DFT results

orthorhombic OsB2 [Pmmn], -2% biaxial strain in the (001) plane by HSEsol -> V/N 8.6 Å3/atom; vs experimental value: unstrained OsB2 (Pmmn): volume = 9.14 Å³/atom (diffraction)
Cd₂As₂O₇ [C2/c] by hybrid DFT (HSE06) (remark: doubtful) -> formation enthalpy -1.32 eV per atom
LuCuSn [P63mc] by DFT (r2SCAN) -> V/N 20.4 Å3/atom
GaAl₃Sb₃As [Pm] by TPSS (remark: doubtful: it includes the strain energy of another functional's geometry) -> formation enthalpy -0.18 eV per atom
ErMnFe4 [F-43m] by PET-OMat-S (machine-learned potential) -> longitudinal sound velocity vl (polycrystalline) 4.247 km/s, isotropic aggregate VS 2.523 km/s, elastic-constant Debye temperature TD 346.4 K
PtS₆F₂ [C2/m] by HLE16 -> computed lowest direct bandgap 1.976 eV
ordered Cd₀.₂Zn₀.₈Se [R3m], biaxial ε∥ = -2.25%, (0001) plane by DFT (r2SCAN) -> energy difference ΔE with respect to the unstrained lattice 9.253 meV atom⁻¹, half-trace of the in-plane stress tensor (compression negative) -2.837 GPa
PbTiF₆ [Fm3̄m], uniaxially strained by +1.5% along [001] by DFT (r2SCAN) -> softest optical mode frequency at q = 0 (negative if unstable) -27.21 1/cm, average high-frequency dielectric constant 2.367, static refractive index n(0) averaged over directions 1.538, optical birefringence (extraordinary minus ordinary) -0.002
Sn₂TeSe₄S₂ [C2] by DD-r2SCANH -> computed lowest direct bandgap 1.785 eV
V₅Zn [Cmmm] by DFT-PBEsol -> DOS within ~0.2 eV of EF 1.138 states/eV per atom, GH 54.34 GPa, VRH Young's modulus 148.1 GPa, orientationally averaged unscreened plasma frequency 4.428 eV, (ρλ)_avg over directions 7.907 10⁻¹⁶ Ω m², polycrystalline Poisson's ratio ν (Hill average) 0.363
YZrIn₄ [F4̄3m] by PET-MAD-S 1.6 (machine-learned potential) -> longitudinal sound velocity vl (polycrystalline) 3.938 km/s, isotropic aggregate VS 2.143 km/s, elastic-constant Debye temperature TD 248.5 K
Ru2NiAl3 [P-3m1] by PET-OMat-S (machine-learned potential) -> V/N 13.0 Å3/atom
HfW₂C₂ [R3̄m] by hybrid DFT (HSE06) -> computed energy band gap 0.00 eV
ordered Hf₀.₅Zr₀.₅S₂ [P2/m] by rev-vdW-DF2 -> computed energy band gap 0.82 eV
Hg₂Mg₂STe₂Se [Amm2], constrained to the Cd₂Mg₂STe₂Se lattice by MS0 -> computed lowest direct bandgap 0.667 eV
CaPbS₂ [C2/m] by GW (G0W0 from r2SCAN) -> computed energy band gap 2.56 eV
Ti₃Zn₂Si [P4/mmm] by DFT (r2SCAN) -> DOS within ~0.2 eV of EF 0.819 states/eV per atom, orientationally averaged unscreened plasma frequency 4.325 eV, intraband plasma frequency ωp (E ∥ ab) 5.007 eV, Drude plasma energy ħω_p along the c axis 2.445 eV, (ρλ)_avg over directions 10.48 10⁻¹⁶ Ω m², resistivity–mean free path product in the basal plane 7.707 10⁻¹⁶ Ω m²
Hf₂S [P6₃/mmc], (101̄0)-plane biaxial strain: +2.4%, cell clamped out of plane by HSE12s+SOC (remark: doubtful) -> DOS within ~0.2 eV of EF 0.420 states/eV per atom
TiNbAl₆ [P4/mmm] by DFT (r2SCAN) -> formation enthalpy -0.46 eV per atom
ordered Ge₀.₅Si₀.₅C [P6̄m2] by HSE06+D3(BJ) -> computed energy band gap 2.29 eV
BeZnS₂ [Pmn2₁] by WC -> computed energy band gap 2.74 eV
Cs2AgBiCl6 double perovskite [Fm-3m] by hybrid DFT (HSE06) -> V/N 32.4 Å3/atom; vs experimental value: volume = 31.43 Å³/atom (293 K, diffraction)
K₂YBiTe₄ [P2/m] by AM05 (remark: doubtful) -> average electron effective mass 0.22 m_e
CaF2 [P42/mnm] by PET-OMAD-S (machine-learned potential) -> V/N 15.7 Å3/atom; vs experimental value: CaF2 (Fm-3m): volume = 13.59 Å³/atom (298 K, diffraction)
Bi2STeCl2 [P3m1], +1% uniaxial strain along [0001] by HSE06+D3 -> computed energy band gap 1.62 eV
Ta2W2Ag [I4/mmm], on the lattice of Ta2W2Ru by MACE-MPA-0 (machine-learned potential) -> softest optical mode frequency at q = 0 (negative if unstable) 93.93 1/cm
ordered Si₀.₅Ge₀.₅ [R3], at a pressure of 2.5 GPa by BLYP -> DOS within ~0.2 eV of EF 0.131 states/eV per atom
BaIn₂Ga₂ [I4/mmm], at a pressure of 4 GPa by PET-OMat-S (machine-learned potential) -> softest optical mode frequency at q = 0 (negative if unstable) 56.64 1/cm
Sr₂In₂O₂Te₃ [C2/m] by DFT (r2SCAN) -> softest optical mode frequency at q = 0 (negative if unstable) 34.55 1/cm
Hf5Si [R32] by OFR2 -> DOS within ~0.2 eV of EF 0.635 states/eV per atom
Ag2CuPS4 [I-4] by DFT (LDA) -> formation enthalpy -0.31 eV per atom
Mn₂AlB₂ MAB phase, biaxial ε∥ = +1%, (001) plane by DFT-PBEsol (remark: without LO-TO splitting) -> highest-frequency Γ mode without LO–TO splitting 899 1/cm